First-principles data

When ordered In0.2Ga0.8P (No. 160) (-2% uniaxial strain along [0001]) is calculated with DFT-PBEsol, the E(ε) − E(0) is 3.979 meV per atom and the σ (uniaxial, tension positive) is -3.010 GPa.

When GeSb2S4 (R-3m) (-2% biaxial strain in the (0001) plane) is calculated with rVV10 (remark: without LO-TO splitting), the highest phonon wavenumber at q = 0 (without LO–TO splitting) is 285 1/cm.

We ran BLYP on Sc2TiZn (No. 123) and found that its computed bandgap is 0.0 eV.

When CdHgS2 (Pmc21) is calculated with optB88-vdW, the enthalpy of formation is -0.5 eV atom⁻¹.

When BaMgAu (No. 129) is calculated with r²SCAN+rVV10, the electronic density of states near the Fermi level (within about 0.2 eV) is 0.694 states/eV per atom.

We ran DFT-HSE06 on ordered In0.8Al0.2As (No. 160) and found that its computed bandgap is 0.7 eV.

When Cs2KRbS2 (P-4m2) is calculated with DFT-r2SCAN, the softest optical mode frequency at q = 0 (negative if unstable) is 40.09 1/cm, the mean electronic dielectric constant ε∞ is 3.119, the directionally averaged long-wavelength refractive index is 1.766 and the optical birefringence (extraordinary minus ordinary) is 0.000.

When PbCdSn2Se4 (C2/m) (+1.5% biaxial strain in the (010) plane) is calculated with DSH+SOC, the computed lowest direct bandgap is 0.721 eV.

When BaLa2O4 (No. 227) is calculated with DFT-r2SCAN, the ε(0) is 18.

When Cu3Ni (R-3m) is calculated with RPA@PBEsol (remark: doubtful: it includes the strain energy of another functional's geometry), the enthalpy of formation is 0.1 eV atom⁻¹.

We ran DFT-r2SCAN on InGa3N2As2 (No. 156) and found that its cell volume per atom is 18 Å³ per atom.

We ran HISS on NbPt2 (No. 71) (+1% uniaxial strain along [010]) and found that its cell volume per atom is 16 Å³ per atom. As measured, unstrained NbPt2 (Immm) has a volume of 15.60 Å³/atom (diffraction).

We ran DFT-PBEsol on Y2GaTe (No. 166) and found that its electronic density of states near the Fermi level (within about 0.2 eV) is 0.410 states/eV per atom, its Fermi velocity averaged over the Fermi surface is 5.272 10⁵ m/s, its Hill-averaged shear modulus GH is 30.33 GPa, its VRH-averaged elastic modulus E is 78.68 GPa, its C11 is 100.2 GPa and its C12 is 35.63 GPa.

When In3GaAs3Sb (No. 8) is calculated with DFT-r2SCAN, the computed bandgap is 0.0 eV.

We ran PBEsol+DMFT on ZrRuIrIn (I-4m2) and found that its maximum long-time d-shell magnetic moment in the paramagnetic phase is 0.025 Bohr magnetons, its largest unscreened (instantaneous) d-shell local moment is 1.440 Bohr magnetons and its ratio of the quasiparticle effective mass to the band mass is 1.104.

We ran r²SCAN+D3(BJ) on SrPtTeO6 (No. 149) (-1.5% biaxial strain in the (0001) plane) and found that its ε(0) is 8.

When SrSbPO6 (P312) is calculated with HSE06+BSE, the exciton binding energy (lowest direct state) is 0.913 eV and the 589 nm refractive index with excitonic contributions included is 1.847.

When MgCu2HfTe4 (No. 121) is calculated with r²SCAN+rVV10, the enthalpy of formation is -0.5 eV atom⁻¹.

When Ti2ZnSn (P4/mmm) is calculated with r²SCAN+SOC, the electronic density of states near the Fermi level (within about 0.2 eV) is 0.905 states/eV per atom and the Fermi velocity averaged over the Fermi surface is 2.848 10⁵ m/s.

We ran DFT-PBEsol on defect chalcopyrite cadmium aluminum selenide (No. 82) and found that its cell volume per atom is 25 Å³ per atom. When it is measured, the volume is 25.20 Å³/atom (diffraction).

When Hg2Mg2Se3Te (No. 115) (+1.6% biaxial strain in the (100) plane, other dimensions held) is calculated with DFT-HSE06, the computed lowest direct bandgap is 0.863 eV, the E(ε) − E(0) is 4.735 meV per atom and the mean in-plane stress σ∥ (positive = tensile) is 1.571 GPa.

When Sc4Se3STe2 (No. 5) (-2% biaxial strain in the (010) plane) is calculated with DFT-r2SCAN, the lattice parameter a is 6.487 Å, the unit-cell parameter b is 12.86 Å, the unit-cell edge length c is 6.487 Å, the mass density is 4.508 g/cm³, the mean nearest-neighbour (NN) spacing is 2.653 Å and the distance from tellurium to the closest atom in its first coordination shell is 2.883 Å.

We ran optB88-vdW on SiSH2 (No. 8) (remark: without LO-TO splitting) and found that its highest phonon wavenumber at q = 0 (without LO–TO splitting) is 4153 1/cm.

We ran DFT-PBEsol on WMoRhCu (No. 47) and found that its electrical resistivity at 300 K is 30 μΩ cm.

When Zn4SnGeO8 (F-43m) is calculated with PET-MAD-S 1.6 (machine-learned potential), the softest optical mode frequency at q = 0 (negative if unstable) is 99.84 1/cm, the average lattice thermal conductivity at 300 K is 7.200 W/mK and the orientation-averaged phonon thermal conductivity at 300 K for isotopically pure material is 7.308 W/mK.

When Mg2Mn3O8 (No. 186) is calculated with DFT-HSE06 (remark: doubtful: the cells may differ in a second way, such as a distortion that only some of them made, so their differences needn't come from the stated change), the cell volume per atom is 10 Å³ per atom.

When NbAgCu4 (No. 216) is calculated with optPBE-vdW, the enthalpy of formation is 0.1 eV atom⁻¹.

We ran DFT-HSE06 on InAl3As2Sb2 (No. 160) (+3% biaxial strain in the (0001) plane, other dimensions held) and found that its computed bandgap is 0.9 eV.

When cubic boron nitride (-0.5% biaxial strain in the (111) plane) is calculated with DFT-r2SCAN, the cell volume per atom is 6 Å³ per atom. Experimentally, unstrained BN (F-43m) has a volume of 5.91 Å³/atom (diffraction).

When LaC (No. 217) is calculated with DFT-r2SCAN, the electronic density of states near the Fermi level (within about 0.2 eV) is 1.020 states/eV per atom.

We ran DFT-r2SCAN on CsRb2K3TeS2Se3 (No. 1) and found that its cell volume per atom is 38 Å³ per atom.

We ran HSE12s on CuAgCdSnSTe3 (P1) and found that its directional harmonic mean hole mass ⟨1/mh*⟩⁻¹ is 0.244 mₑ.